Computed values

[PET-MAD-S 1.6+D3(BJ) (machine-learned potential)] ScAlN2 in P4/mmm: atomic volume = 9.8 Å³/atom
[CHGNet 0.3.0 (machine-learned potential)] rhombohedral MgCd2CuO4 in R3m: lowest Γ-point phonon frequency excluding acoustic modes (imaginary reported as negative) = 34.70 cm^-1
[DFT (PBEsol)] orthorhombic TaNb5N6 in Pmm2, -0.5% equibiaxial strain in (100): maximum first-shell Ta–neighbour separation r_max = 2.206 Å, out-of-plane strain ε⊥ for the (100) orientation = 0.294 %
[DFT (PBEsol)] Li4CaSe2I2 in P4/mmm: E_form = -1.36 eV per atom
[revPBE] tetragonal HfMoO5 in I4mm: atomic volume = 19.8 Å³/atom
[DFT-LDA] monoclinic ordered Mg0.75Cd0.25O in Cm: average electron effective mass = 0.28 m0
[hybrid DFT (HSE06)] hexagonal ordered W0.5Mo0.5Se2 in P-6m2: calculated smallest valence-to-conduction band gap at the same k-point = 1.825 eV [expt.: W0.5Mo0.5Se2 (alloy, P63/mmc): smallest direct gap = 1.6 eV (80 K, reflectance)]
[GW (G₀W₀@PBE)] wurtzite aluminum antimonide: calculated smallest valence-to-conduction band gap at the same k-point = 1.638 eV [expt.: AlSb (phase not stated): smallest direct gap = 2.38 eV (25 K)]
[DFT (PBE)] CdZnS2 in P-4m2, +1% biaxial strain in the (110) plane (remark: doubtful): static dielectric constant = 10.1
[GFN1-xTB (tight binding)] rhombohedral Ge2C3 in R3m (remark: doubtful: it relaxed to a cell whose proportions differ from the given one's by over 8%): atomic volume = 11.4 Å³/atom
[r2SCAN+D3(BJ)] MgCdCl4, sheet, -0.75% biaxial strain in its plane: E_vac − E_CBM = 3.16 eV
[rigid-ion Morse (force field)] orthorhombic Ca2ZnO3 in Immm: bulk modulus B0 = 128 GPa
[PET-MAD-S 1.6 (machine-learned potential)] WMoS4, sheet, +1.5% biaxial strain in its plane: strain energy Es = 7.668 meV atom⁻¹, average in-plane stress (tensile positive) = 2.687 N/m
[DFT (PBEsol)] monoclinic LaTa3O9 in C2/m, ε_[001] = +0.8%, uniaxial: atomic volume = 14.1 Å³/atom [expt.: unstrained LaTa3O9 (Pnma): volume = 12.11 Å³/atom (diffraction)]
[DFT (PBEsol)] monoclinic ordered Li0.5Na0.5CoO2 in C2/m: density ρ = 5.084 g/cm3, mean nearest-neighbour distance = 1.974 Å, lattice parameter a = 9.909 Å, b lattice parameter = 2.855 Å, lattice parameter c = 4.957 Å, β (conventional cell) = 99.43 degrees
[SevenNet-l3i5 (machine-learned potential)] tetragonal LaYCu2Sb4 in P4mm: E_form = -0.68 eV per atom